Within HSE06+D3(BJ), a neutral Si vacancy in beta-Si3N4 [P63/m] (28-atom cell) is found to have a theoretical largest Eg near the Fermi energy of 4.148 eV, a theoretical occupied-unoccupied gap of 0.000 eV, a net spin magnetization integrated over the cell of 2.001 Bohr magnetons and a maximum spin magnetic moment on a single atom of 0.777 Bohr magnetons. Measurements on undoped Si3N4 (amorphous) find a band gap of 5.0 eV (298 K).
Within DFT (LDA), a Se_S center in Li2NaPS4 [I-4] (sublattice concentration 1/16) is found to have a theoretical largest Eg near the Fermi energy of 2.103 eV and a theoretical occupied-unoccupied gap of 2.103 eV.
Within PBE0, an Al_In center in Sc3InN4 (scandium indium nitride) [C2/m] (sublattice concentration 1/4) is found to have a theoretical largest Eg near the Fermi energy of 2.428 eV and a theoretical occupied-unoccupied gap of 2.428 eV.
Within HSE06@PBE, a Ge_Si center in O2Si [P6322] (sublattice concentration 1/12) is found to have a theoretical largest Eg near the Fermi energy of 6.931 eV and a theoretical occupied-unoccupied gap of 6.931 eV. As measured, undoped O2Si (phase not stated) has a band gap of 9.0 eV (indirect).
Within r2SCAN+D3(BJ), a neutral Si_Ge center in GeO7SiY2 [Cm] (55 atoms per supercell) is found to have a theoretical largest Eg near the Fermi energy of 5.202 eV and a theoretical occupied-unoccupied gap of 5.202 eV.
Within PBE0@PBE, GeMg3O8SiZn [P3m1] is found to have a theoretical largest Eg near the Fermi energy of 6.139 eV and a theoretical occupied-unoccupied gap of 6.139 eV.
S substituting for Br in KBr [R-3m] (under -2.4% of biaxial strain in the (111) plane, 1 in 16) was studied in PBE+D3, where its theoretical largest Eg near the Fermi energy equals 3.649 eV and its theoretical occupied-unoccupied gap equals 0.000 eV. Experiment gives undoped KBr (NaCl structure, Fm-3m) a band gap of 7.5 eV (approximate value).
Ga substituting for Ge (site 1 of 2) in Ge3Si3N8 [C2] (1 in 6) was studied in DFT-PBE, where its theoretical largest Eg near the Fermi energy equals 2.768 eV and its theoretical occupied-unoccupied gap equals 0.000 eV.
Hf-site vanadium (3-fold site) in HfC (hafnium carbide) [P63mc] (25% V substitution) was studied in DFT-PBEsol, where its theoretical largest Eg near the Fermi energy equals 0.386 eV and its theoretical occupied-unoccupied gap equals 0.000 eV.
Within DFT-PBEsol, a neutral Ti_Si center in benitoite (BaO9Si3Ti) (28 atoms per supercell) is found to have a theoretical largest Eg near the Fermi energy of 3.301 eV and a theoretical occupied-unoccupied gap of 3.301 eV.
Within DFT-r2SCAN, InS (indium sulfide) [Pnnm] is found to have a theoretical largest Eg near the Fermi energy of 1.780 eV and a theoretical occupied-unoccupied gap of 1.780 eV. Measurements on it find a band gap of 1.9 eV (single crystal, 300 K, optical measurements).
Within DFT-PBE, a neutral V_Cd center in zinc-blende CdS [F-43m] (32 atoms per supercell) (remark: doubtful: the moment doesn't fit the electron count, so bands are partly filled on this k-mesh) is found to have a theoretical largest Eg near the Fermi energy of 1.145 eV and a theoretical occupied-unoccupied gap of 0.000 eV. In the lab, undoped CdS (sphalerite, F-43m) shows a band gap of 2.42 eV (298 K).
MoS2Se2W [Pm] was studied in r2SCAN+rVV10, where its theoretical largest Eg near the Fermi energy equals 0.870 eV and its theoretical occupied-unoccupied gap equals 0.870 eV. Experiment gives MoS2Se2W (alloy, P63/mmc) an optical gap of 1.74 eV (nanostructure, UV-Vis absorbance).
A neutral Ga_In center in InGaS2 (indium gallium sulfide) [R3m] (28 atoms per supercell) was studied in HSE06@PBE, where its theoretical largest Eg near the Fermi energy equals 1.758 eV and its theoretical occupied-unoccupied gap equals 1.758 eV.
Within PBE0@PBE, a neutral Se_i center in Ga4SSe3 [Imm2] (32 atoms per supercell) (remark: doubtful: the cells may differ in a second way, such as a distortion that only some of them made, so their differences needn't come from the stated change) is found to have a theoretical largest Eg near the Fermi energy of 2.215 eV and a theoretical occupied-unoccupied gap of 2.215 eV.
Within HSEsol, MgPbSeTe [R3m] is found to have a theoretical largest Eg near the Fermi energy of 0.946 eV and a theoretical occupied-unoccupied gap of 0.946 eV.
Within PBEsol+D3(BJ), a Sb_Te center (next to 2 Cd, 1 Mg and 1 Zn) in Cd4HgMg2Te8Zn [Imm2] (12.5% Sb substitution) is found to have a theoretical largest Eg near the Fermi energy of 0.302 eV and a theoretical occupied-unoccupied gap of 0.000 eV.
A neutral H_i center in YSc4N5 (yttrium scandium nitride) [R-3m] (30 atoms per supercell) was studied in SCAN, where its theoretical largest Eg near the Fermi energy equals 0.327 eV and its theoretical occupied-unoccupied gap equals 0.000 eV.
2H-MoS2 [P63/mmc] was studied in DFT-HSE06, where its theoretical largest Eg near the Fermi energy equals 1.297 eV and its theoretical occupied-unoccupied gap equals 1.297 eV.
Within HSE03, AlAuC2N4 [C2/m] is found to have a theoretical largest Eg near the Fermi energy of 2.912 eV and a theoretical occupied-unoccupied gap of 2.912 eV.
A neutral Se vacancy in HgCdSeTe [Pmm2] (32-atom cell) was studied in PBEsol+D3(BJ), where its theoretical largest Eg near the Fermi energy equals 0.301 eV and its theoretical occupied-unoccupied gap equals 0.301 eV.
Within DFT-HSE06, a sheet of Ge4SSe3 is found to have a theoretical largest Eg near the Fermi energy of 1.425 eV and a theoretical occupied-unoccupied gap of 1.425 eV.
A Pb_Al center (site 2 of 4) in InAl2N3 (indium aluminum nitride) [P3m1] (6.25% Pb substitution) was studied in DFT-PBEsol, where its theoretical largest Eg near the Fermi energy equals 0.377 eV and its theoretical occupied-unoccupied gap equals 0.000 eV.
SSe3W2 [P3m1] was studied in TPSS, where its theoretical largest Eg near the Fermi energy equals 0.956 eV and its theoretical occupied-unoccupied gap equals 0.956 eV.